Formula; Symmetry; Case; Theory; Calculated Eg [eV]; experiment
ordered WSe0.5Te1.5; Pmc2_1, orthorhombic; nanosheet, 2 layers; HSE12s; 1.2; -
V4Mo intermetallic; R-3m, rhombohedral; (0001) surface, 8.7 Å film; HSE06; 0.0; -
EuSnF7 (europium tin fluoride); P2_1, monoclinic; (100) surface, 11.8 Å film; HSE06; 4.2; -
Fe2Nb2O7 (iron niobium oxide); C2/m, monoclinic; (110) surface, 10.0 Å film; MVS; 0.3; -
NaAg2Bi3ZrS8; C2/m; -; B1WC; 1.6; -
MnCo4 intermetallic; P-1, triclinic; -; PBEsol+DMFT; 0.0; -
zinc tin trioxide (ZnSnO3); R-3c, rhombohedral; -; PBEsol+U; 1.7; ZnSnO3 (R-3): band gap = 3.7 eV (powder, optical absorption)
K2LiAgSe2 (potassium lithium silver selenide); P-4m2, tetragonal; -; vdW-DF2; 0.9; -